DFT results

| crystal | space group | system | functional | remark | result | experimental value |
|---|---|---|---|---|---|---|
| 4H-SnS2 | P63mc | +4.5% biaxial strain in the (0001) plane | PBEsol on HSE06 bands with spin–orbit coupling | - | direction-averaged μ$_{e}$ at room temperature 63.75 cm² V⁻¹ s⁻¹; electron mobility (strain-plane average, 300 K) 68.99 cm² V⁻¹ s⁻¹; μ$_{e}$,⊥(300 K) along the strain-plane normal 53.26 cm² V⁻¹ s⁻¹; one-third of the trace of the hole mobility tensor at room temperature 26.37 cm² V⁻¹ s⁻¹; average hole mobility in the strained plane at room temperature 8.309 cm² V⁻¹ s⁻¹; hole mobility perpendicular to the strained plane at room temperature 62.51 cm² V⁻¹ s⁻¹ | unstrained SnS2 (P-3m1): electron mobility 50 cm²/(V s) (single crystal) |
| YLaRbKTe$_{3}$S | Pm | - | HSE | - | reciprocal of the direction-averaged inverse hole effective mass 0.465 m_0; Voigt–Reuss–Hill shear modulus 16.81 GPa; isotropic Young's modulus in the Voigt–Reuss–Hill (VRH) scheme 42.17 GPa; highest Γ-point phonon frequency of the simulation cell 209.7 cm⁻¹; alloy formation enthalpy from the P2/m parent compounds KRbLaYTe$_{4}$ and KRbLaYS$_{4}$ 11.85 meV atom⁻¹; Hill-averaged Poisson ratio 0.254 | - |
| B3 beryllium monosulfide | - | +1% biaxial strain parallel to (111) | r²SCAN+D3(BJ) | - | volume per atom 14.5 Å³ per atom | - |
| NiMoFe$_{2}$Ta$_{2}$ | C2/m | - | HSE | - | DOS near E$_{F}$ (about ±0.4 eV) 0.559 states/eV per atom; electron spin polarization in an energy window around E$_{F}$ 4.15 %; largest atomic spin magnetic moment 3.204 μB | - |
| Sn$_{2}$AgCuSc$_{2}$S$_{6}$ | Cm | - | r²SCAN | - | reciprocal of the direction-averaged inverse hole effective mass 0.615 m_0; highest Γ-point phonon frequency of the simulation cell 353.9 cm⁻¹ | - |
| ZrCoNiZn | F-43m | - | optB88-vdW | - | minimum optical phonon frequency ω$_{min}$ at the Γ point (imaginary modes negative) 152.1 cm⁻¹ | - |
| Zn$_{2}$HgSeTe$_{2}$ | Imm2 | -0.5% uniaxial deformation along [010] | GGA-PBEsol | without LO-TO splitting | highest phonon wavenumber at q = 0 (without LO–TO splitting) 194 cm⁻¹ | - |
| SnCu$_{2}$ | Fd$\bar{3}$m | - | rMS-RPBEl | - | volume per atom 15.3 Å³ per atom | - |
| AlCaSi | I4$_{1}$md | - | GGA-PBEsol | - | bulk modulus 64 GPa | - |
| CrB-type nickel monoboride | - | -4.5% uniaxial deformation along [010] | HISS | - | volume per atom 7.6 Å³ per atom | unstrained NiB (Cmcm): volume 8.02 Å³/atom (diffraction) |
| Sr$_{2}$RbO$_{6}$At | R$\bar{3}$ | - | r²SCAN+D3(BJ)-ATM | - | total (electronic + ionic) dielectric constant 9.1 | - |
| Ru2NiCu | R-3m | - | TM | - | DOS near E$_{F}$ (about ±0.2 eV) 1.234 states/eV per atom; average band velocity magnitude at E$_{F}$ 3.229 10⁵ m/s | - |
| AgCoBa$_{2}$C | P4/mmm | at 6 GPa | vdW-DF2 | - | DOS near E$_{F}$ (about ±0.2 eV) 0.609 states/eV per atom | - |
| AlGa$_{2}$PAs$_{2}$ | I$\bar{4}$m2 | - | SCAN+rVV10 | - | reciprocal of the direction-averaged inverse hole effective mass 0.194 m_0 | - |
| AlRhZnTa | F$\bar{4}$3m | - | vdW-DF3-opt2 | - | DOS near E$_{F}$ (about ±0.2 eV) 0.567 states/eV per atom; average band velocity magnitude at E$_{F}$ 3.899 10⁵ m/s | - |
| In$_{2}$Al$_{5}$As$_{5}$Bi$_{2}$ | R3m | - | GGA-PBEsol | - | single-crystal elastic constant C44 24.26 GPa; Hill-averaged Poisson ratio 0.290; speed of sound (longitudinal, polycrystalline) 4.267 km/s; shear sound speed (polycrystalline) 2.321 km/s; θ$_{D}$^el 257.7 K | - |
| YLa$_{2}$Mg | P4mm | (001)-plane biaxial strain: +1.6%, cell clamped out of plane | SCAN | - | calculated bandgap 0.00 eV | - |
| Zn$_{3}$Cd$_{3}$SeTe$_{5}$ | P3m1 | at 1.5 GPa | r²SCAN | - | minimum optical phonon frequency ω$_{min}$ at the Γ point (imaginary modes negative) 18.65 cm⁻¹ | - |
| beta-hafnium molybdate | - | +1% biaxial strain parallel to (001) | PET-OMAD-S (machine-learned potential) | - | strain energy 1.494 meV atom⁻¹; average in-plane normal stress (+ tensile, − compressive) 1.831 GPa | - |
| TiSi$_{3}$C$_{4}$ | R3m | - | LAK | doubtful: it includes the strain energy of another functional's geometry | formation energy per atom -0.22 eV atom⁻¹ | - |
| CsO$_{2}$F$_{2}$ | C2/m | - | GGA-PBEsol | doubtful: the average over energy may be far from the value at the Fermi level itself, and can even change the other way | DOS near E$_{F}$ (about ±0.2 eV) 1.077 states/eV per atom | - |
| HgK$_{4}$Sb$_{2}$ | R$\bar{3}$m | - | r²SCAN | - | electron effective mass m* 0.26 m_0 | - |
| N$_{2}$S$_{3}$O | Cc | - | r²SCAN+D3(BJ) | - | volume per atom 18.3 Å³ per atom | - |
| La$_{2}$Cl$_{3}$I$_{3}$ | P$\bar{6}$ | - | GGA-PBEsol | - | volume per atom 30.8 Å³ per atom | - |